DFT results

formula	symmetry	case	theory	remark	result	experimental value
Pt₂TiSe₆	No. 164	at 8 GPa	HSE06+D3(BJ)	-	density of states within about 0.2 eV of the Fermi level 0.166 states/eV per atom	-
Tl₂CuAgS₄	No. 121	-	HSE06	-	volume 24 Å³/atom	-
NbH	Cccm	-	r2SCAN	-	bulk modulus 188 GPa	-
CsCl-type MnNi	-	+3% uniaxial strain along [001]	PBEsol	-	theoretical band gap 0.0 eV	unstrained MnNi (L1_0, P4/mmm): band gap = 0 eV (a metal, no gap)
Bi₃Eu₂	No. 71	-	r2SCAN	-	longitudinal speed of sound in a polycrystal 2.753 km/s; transverse speed of sound in a polycrystal 1.536 km/s; elastic Debye temperature 157.6 K	-
Pt₃CoO₆	No. 65	-	HSE06	not the ground state	lowest optical phonon at the zone centre (negative if imaginary) 103.8 cm⁻¹	-
In₂AlCo₆Hf₃	No. 71	-	PBEsol+DMFT	-	largest lasting moment of a d shell in the paramagnet 0.445 μB; largest instantaneous moment of a d shell 1.447 μB; mass enhancement of the quasiparticles 1.880	-
Zn₂OS	No. 122	-2.4% biaxial strain in the (100) plane	r2SCAN	-	lattice constant c 9.684 Å; density 4.946 g/cm³; mean distance to the nearest neighbour 2.068 Å; shortest distance from S to its first shell of neighbours 2.302 Å; longest distance from S to its first shell of neighbours 2.311 Å; strain normal to the (100) plane 3.211 %	-
cubic ceric oxide	-	+1.5% uniaxial strain along [001], other dimensions held	revTPSS	-	theoretical smallest direct gap 2.025 eV	unstrained CeO2 (cubic fluorite, Fm-3m): smallest direct gap = 3.27 eV (powder, UV-vis absorption)
Sc₂Si₂Se₇	No. 12	-	r2SCAN	-	density 4.036 g/cm³; mean distance to the nearest neighbour 2.336 Å; lattice constant a 8.828 Å; lattice constant b 10.94 Å; lattice constant c 6.103 Å; β of the conventional cell 102.8 °	-
3R-tungsten(IV) sulfide	-	+1.2% uniaxial strain along [1-100]	rev-vdW-DF2	-	volume 18 Å³/atom	unstrained WS2 (R3m): volume = 17.74 Å³/atom (diffraction)
ScCs₂FrF₆	No. 87	-	PET-MAD-S 1.6 (machine-learned potential)	-	volume 23 Å³/atom	-